[RPA@r2SCAN] RuIr2Si2 in P-3m1 (remark: doubtful: it includes the strain energy of another functional's geometry): formation energy = -0.48 eV per atom
[r²SCAN] Fe2Si in P-62m, at 6 GPa: net magnetic moment = 1.49 μB per atom
[r²SCAN] MnTiF6 in Fm-3m, (111) biaxial strain, ε = -0.5%: largest spin moment on one atom = 4.487 μB
[AM05] CoPd2NiSi4 in Pm (remark: doubtful: it includes the strain energy of another functional's geometry): formation energy = -0.58 eV per atom
[r²SCAN] La4Ir3Ge in Pmm2, pressurized to 4.5 GPa: lattice constant a = 4.125 Å, lattice constant b = 4.294 Å, lattice constant c = 10.67 Å, density = 10.59 g/cm³, mean distance to the nearest neighbour = 2.810 Å, shortest distance from Ge to its first shell of neighbours = 2.585 Å
[rSCAN] Lu6WO12 in R-3: computed smallest direct gap = 3.297 eV
[PET-MAD-S 1.6 (machine-learned potential)] Y2ZrIr3 in P4/mmm, -2% biaxial strain in the (001) plane: volume = 19.0 Å³ per atom
[PET-MAD-S 1.6 (machine-learned potential)] WGaCl6 in F-43m: formation energy = -0.94 eV per atom
[mBEEF] Cs2SiCl5Br in I4mm (remark: doubtful): hole mass (harmonic mean over directions) = 2.113 m_e
[GGA-PBEsol] Rb2CuNiCl6 in P-3m1, (0001) biaxial strain, ε = +1%: net magnetic moment = 0.20 μB per atom
[LAK] Ga2AlN2P in P6_3mc: density of states within about 0.4 eV of the Fermi level = 0.043 states/eV per atom
[r²SCAN] Co3Ru4Cu5 in P3m1: elastic constant C13 = 112.5 GPa, elastic constant C33 = 344.1 GPa, elastic constant C44 = 70.32 GPa, largest spin moment on one atom = 1.966 μB, Poisson's ratio (Hill average) = 0.299, longitudinal speed of sound in a polycrystal = 5.766 km/s
[AM05] AgNaIn2Te4 in I-4 (remark: doubtful: it includes the strain energy of another functional's geometry): formation energy = -0.38 eV per atom
[r²SCAN] UAsSe in I4/mmm: volume = 23.1 Å³ per atom [experimental value: UAsSe (P4/nmm): volume 22.11 Å³/atom (diffraction)]
[GGA-PBEsol] PbTiO3 in R3c: median energy of the optical transitions = 5.503 eV
[GGA-PBEsol] FeCoPd5 in R3m: volume = 13.7 Å³ per atom
[GGA-PBEsol] PdNi6Cu2In3 in P3m1: density of states within about 0.4 eV of the Fermi level = 0.849 states/eV per atom
[MACE-MPA-0 (machine-learned potential)] B5NPAs3 in Imm2: formation energy = 0.00 eV per atom
[EV93] CuGa2SbSe2 in I-4m2: reflectance at 589 nm = 28.76 %, refractive index at 589 nm = 3.208, extinction coefficient at 589 nm = 0.551, refractive index at 193 nm = 1.541, extinction coefficient at 193 nm = 2.266
[PET-OMat-S (machine-learned potential)] CaRuFeP2 in I-4m2: shear modulus (Hill average) = 73.26 GPa, Young's modulus (Hill average) = 171.8 GPa, elastic constant C11 = 252.1 GPa, elastic constant C12 = 84.65 GPa, elastic constant C13 = 41.19 GPa, elastic constant C33 = 82.51 GPa
[GGA-PBEsol] B2 NiMn in Pm-3m: formation energy = 0.03 eV per atom
[LDA] Al6Si5 in R-3c, +2% uniaxial strain along [0001]: volume = 18.9 Å³ per atom
[r²SCAN] BaLaCuS3 in Cmcm: density = 4.786 g/cm³, mean distance to the nearest neighbour = 2.580 Å, lattice constant a = 4.147 Å, lattice constant b = 13.50 Å, lattice constant c = 10.81 Å, mean distance from the La site to its 6 nearest neighbours = 2.872 Å
[rev-vdW-DF2] Cu2MoBr6 in R-3: volume = 25.5 Å³ per atom